TaTe6Zr2 (P-3m1) | rVV10 | lowest ω_opt(Γ) (< 0 if imaginary): 20.79 cm-1
AsGaN2Sb2 (P3m1) | PET-OMat-S (machine-learned potential) | ΔEf: 0.4 eV/atom
MnFeCo2Ni6 (Pm) | PBEsol | average DOS within approximately ±0.4 eV of the Fermi level: 1.327 states/eV per atom | near-EF spin polarization: -30.98 % | maximum phonon frequency at Γ (simulation cell): 306.7 cm-1 | max. atomic spin moment ms: 2.073 Bohr magnetons | mixing enthalpy with respect to R3m FeCoNi3 and R3m MnCoNi3: 10.84 meV per atom
V2MnFeRu4 (I4/mmm) | r2SCAN | volume: 13 Å^3/atom
Al5InP3Sb3 (P3m1) | HISS | calculated energy gap: 0.6 eV
As4MgPb2Zn (I-4) | MACE-MPA-0 (machine-learned potential) | elastic stiffness constant C44: 16.84 GPa | Poisson's ratio (Voigt–Reuss–Hill average): 0.380 | polycrystalline P-wave velocity: 3.398 km/s | aggregate shear-wave velocity VS: 1.497 km/s | Debye temperature from elastic constants: 164.8 K
CN2Ti4 (I-4m2) | rev-vdW-DF2 | average DOS within approximately ±0.2 eV of the Fermi level: 0.693 states/eV per atom
Cd5Mg2STe6 (R3m), -1.2% biaxial strain in the (0001) plane | PBEsol | lowest ω_opt(Γ) (< 0 if imaginary): 15.94 cm-1
Nb2C (Pnnm) | r2SCAN | bulk resistivity at room temperature: 21 μΩ·cm; vs experimental value: Nb2C (hcp, P63/mmc): resistivity = 65 μΩ cm (298 K)
Zr3FeRh2 (P4/mmm) | HSE06 (remark: doubtful) | ΔEf: -0.7 eV/atom
CaRh2TlGe (I4mm), at 5 GPa | PBEsol | lowest ω_opt(Γ) (< 0 if imaginary): 87.92 cm-1
RuV3 (Cmcm), on the lattice of Ti3Ru | PBEsol | bulk resistivity at room temperature: 20 μΩ·cm
Ruddlesden-Popper barium orthostannate (I4/mmm), -0.8% biaxial strain in the (001) plane | PBEsol | strain energy per atom: 1.312 meV per atom | average in-plane normal stress (+ tensile, − compressive): -1.650 GPa
InIrLiTa (F-43m) | MVS (remark: doubtful) | harmonic mean of the directional hole effective masses: 0.380 m₀
CdCs2S2 (Ibam), -1.6% biaxial strain in the (010) plane | HSE06 | calculated lowest direct bandgap: 3.466 eV
Ga2PtRu (P4/mmm) | WC | average DOS within approximately ±0.2 eV of the Fermi level: 0.300 states/eV per atom | mean carrier speed at the Fermi energy: 5.415 10⁵ m/s
Mn2SiSnY (Cmcm) | AM05 | average DOS within approximately ±0.4 eV of the Fermi level: 0.932 states/eV per atom | near-EF spin polarization: -13.62 % | max. atomic spin moment ms: 2.786 Bohr magnetons
Bi2GeS4 (R-3m) | r2SCAN+rVV10 | volume: 24 Å^3/atom
Cu2MnSbS4 (I-42m) | r2SCAN | unit-cell parameter a: 5.538 Å | c: 10.83 Å | density: 4.318 g/cc | average distance from each atom to its closest neighbor: 2.345 Å | mean interatomic distance between copper and its 4 nearest neighbouring atoms: 2.304 Å
Cd2Ge2Sr (I4/mmm) | LDA | volume: 23 Å^3/atom; vs experimental value: volume = 24.18 Å³/atom (diffraction)
Hf3TiRh2 (P4/mmm) | r2SCAN | average DOS within approximately ±0.2 eV of the Fermi level: 0.858 states/eV per atom | Drude plasma energy ħω_p averaged over directions: 4.012 eV | intraband plasma frequency ωp (E ∥ ab): 4.524 eV | intraband plasma frequency ωp (E ∥ c): 2.710 eV | directionally averaged resistivity–mean free path product: 12.08 10⁻¹⁶ Ω m² | in-plane ρλ product: 9.524 10⁻¹⁶ Ω m²
ClCsO2 (C2/c) | LDA (remark: doubtful: it includes the strain energy of another functional's geometry) | ΔEf: -1.0 eV/atom
HfZr3C2N2 (Pmmm) | LDA (VWN) | average DOS within approximately ±0.2 eV of the Fermi level: 0.250 states/eV per atom
TaHfS3Se (P3m1) | r2SCAN+rVV10 (remark: without LO-TO splitting) | highest Γ-point phonon frequency: 352 cm-1